First-principles data

Task: estimate the HSE06+D3(BJ) result for YInS<sub>3</sub> [Cmc2<sub>1</sub>, no. 36] (at the lattice parameters of ScInS<sub>3</sub>).
Answer: calculated band gap 2.72 eV

Task: estimate the SevenNet-l3i5 (machine-learned potential) result for Mo<sub>4</sub>Ir<sub>3</sub>Pt [Fmm2, no. 42].
Answer: formation energy -0.36 eV per atom

Q: What does r²SCAN give for La<sub>2</sub>MgZnN [P4/mmm, no. 123]?
A: The average DOS within approximately ±0.4 eV of the Fermi level is 0.621 states/eV per atom and the highest Gamma-point phonon wavenumber of the calculated cell is 517.8 cm-1.

In the lab, Zr2N2Se (P63/mmc) shows a = 3.64, c = 13.164 Å.
Task: estimate the HSE06 result for Zr2N2Se [P63/mmc].
Answer: unit-cell edge length a 3.638 angstrom, length of lattice vector c 13.20 angstrom, D<sub>calc</sub> 6.353 g/cm³, mean NN distance 2.295 angstrom, distance from selenium to the closest atom in its first coordination shell 2.905 angstrom and maximum first-shell bond length around selenium 3.213 angstrom

Q: What does MS-B86bl give for Nb2CuAl [I4/mmm]?
A: The calculated band gap is 0.00 eV.

Q: What does PET-OMat-S (machine-learned potential) give for Co<sub>5</sub>Si [Cmmm, no. 65]?
A: The lowest Γ-point phonon frequency excluding acoustic modes (imaginary reported as negative) is 153.0 cm-1.

Task: estimate the r²SCAN result for Pd<sub>7</sub>Cd [Fm-3m, no. 225] (remark: without LO-TO splitting).
Answer: highest Γ-point phonon frequency 218 cm-1

Task: estimate the GGA-PBEsol result for La<sub>2</sub>CuGa [Pmm2, no. 25].
Answer: bulk modulus B 54 GPa

Q: What does r2SCAN+SOC give for Cr<sub>2</sub>O<sub>3</sub> [R-3c, no. 167] (remark: not the ground state)?
A: The net magnetization is 1.20 μB per atom.

Q: What does DSH give for BaCaH<sub>2</sub>O<sub>2</sub>At<sub>2</sub> [Cm, no. 8]?
A: The calculated band gap is 4.83 eV.

Task: estimate the GGA-PBEsol result for Hg3ZnS2Te2 [Pmm2] (+2.4% biaxial strain in the (001) plane).
Answer: total energy per atom referenced to zero strain 4.585 meV/atom and average in-plane normal stress (+ tensile, − compressive) 1.080 GPa

Q: What does PBEsol0 give for Ag<sub>2</sub>MgGeTe<sub>4</sub> [I-4, no. 82]?
A: The calculated band gap is 1.77 eV.

Q: What does HSE12+SOC give for LuTaS<sub>4</sub> [C2/c, no. 15] (+1% [001] uniaxial strain)?
A: The calculated band gap is 1.48 eV.

Task: estimate the HSE06 result for NiAs-type IrSn [P6<sub>3</sub>/mmc, no. 194] (under 6 GPa pressure).
Answer: calculated band gap 0.00 eV

Q: What does PET-OMat-S+D3(BJ) (machine-learned potential) give for AgCd2InSe2S2 [Fmm2]?
A: The G<sub>VRH</sub> is 14.70 GPa, the Hill-averaged Young's modulus is 40.40 GPa, the ν<sub>VRH</sub> is 0.374, the polycrystalline longitudinal elastic wave velocity v<sub>l</sub> is 3.723 km/s, the v<sub>t</sub> (polycrystal) is 1.670 km/s and the elastic-constant Debye temperature T<sub>D</sub> is 188.4 K.

Q: What does GGA-PBEsol give for Ca<sub>2</sub>AlBiO<sub>6</sub> [R3, no. 146] (remark: without LO-TO splitting)?
A: The highest Γ-point phonon frequency is 602 cm-1.

Q: What does r²SCAN give for Cs<sub>2</sub>NiBr<sub>5</sub> [I4mm, no. 107]?
A: The bulk modulus B is 11 GPa.

Task: estimate the HSE06 result for Cs2TeBr4I2 [I4/mmm].
Answer: electron band mass 0.42 m_e

Q: What does LDA give for YGaF<sub>6</sub> [Fm-3m, no. 225]?
A: The calculated direct band gap is 6.697 eV.

Q: What does r²SCAN give for Fr<sub>2</sub>Na<sub>3</sub>I<sub>5</sub> [C2/m, no. 12]?
A: The electron band mass is 0.31 m_e.

Q: What does GGA-PBEsol give for Al<sub>7</sub>As<sub>2</sub>Sb<sub>5</sub> [R3m, no. 160] (+1% [11-20] uniaxial strain)?
A: The mean atomic volume is 27.4 A^3/atom.

Task: estimate the r²SCAN result for V<sub>9</sub>Ti<sub>2</sub>Re [Cmmm, no. 65] (ε<sub>biax</sub> = +2% in the (010) plane).
Answer: lowest Γ-point phonon frequency excluding acoustic modes (imaginary reported as negative) 130.7 cm-1

Task: estimate the rMS-RPBEl result for BAl<sub>3</sub>N<sub>2</sub>As<sub>2</sub> [P3m1, no. 156].
Answer: average DOS within approximately ±0.2 eV of the Fermi level 0.232 states/eV per atom

Q: What does GGA-PBEsol give for NbMoSi<sub>4</sub>C<sub>6</sub> [P3m1, no. 156]?
A: The net magnetization is 0.03 μB per atom.